Calculated properties

LaInO3 (P63/mmc), -2% uniaxial strain along [11-20] by r2SCAN → volume 15.6 Å³ per atom; vs lab value: unstrained LaInO3 (Pnma): volume 13.97 Å³/atom (295 K, diffraction)
Ni₄Se₃O (I4̄2m) by AM05 → volume 15.0 Å³ per atom
Ga₃AlPAs₃ (P3m1), (0001) plane strained biaxially by -2% by PBEsol → volume 21.3 Å³ per atom
ZnHfBi (P4/nmm) by PBEsol → volume 21.7 Å³ per atom
In₃AlP₄ (R3m) by r2SCAN → volume 24.4 Å³ per atom
MgZn₅O₆ (P3̄m1) by MACE-MPA-0 (machine-learned potential) → volume 10.1 Å³ per atom
ScVO4 (P2/c), -2.4% uniaxial strain along [010] by r2SCAN → volume 10.1 Å³ per atom; vs lab value: unstrained ScVO4 (I41/amd): volume 11.72 Å³/atom (diffraction)
Ag₂LaZn₃ (P6/mmm) by PET-OMat-S (machine-learned potential) → volume 19.8 Å³ per atom
ZrSi (Fm-3m) by MS2 → volume 19.5 Å³ per atom; vs lab value: ZrSi (Cmcm): volume 17.49 Å³/atom (diffraction)
Ba₂H₃Br (P3̄m1) by optPBE-vdW → volume 22.1 Å³ per atom; vs lab value: volume 21.56 Å³/atom (diffraction)
CoSnCl₅F (P1), at p = 0.5 GPa by PET-OMat-S (machine-learned potential) → volume 22.2 Å³ per atom
Mg2CoSn (P63/mmc) by r2SCAN → volume 18.1 Å³ per atom